Calculated properties

Task: estimate the B3LYP result for Cr3B4 (Immm).
Answer: volume 8.7 Å³/atom
In experiments on Cr3B4 (Immm), the volume is 8.20 Å³/atom (diffraction).

Task: estimate the r²SCAN+D3 result for orthorhombic BaBr2.
Answer: volume 33.8 Å³/atom
When BaBr2 (Pnma) is measured, the volume is 33.90 Å³/atom (diffraction).

Task: estimate the r²SCAN+D3 result for alpha-V2O5.
Answer: volume 12.4 Å³/atom
In the lab, it shows a volume of 12.80 Å³/atom (292 K, diffraction).

Task: estimate the vdW-DF2 result for AlBr3 (P2_1/c, no. 14).
Answer: volume 35.3 Å³/atom
In experiments on it, the volume is 34.16 Å³/atom (293 K, diffraction).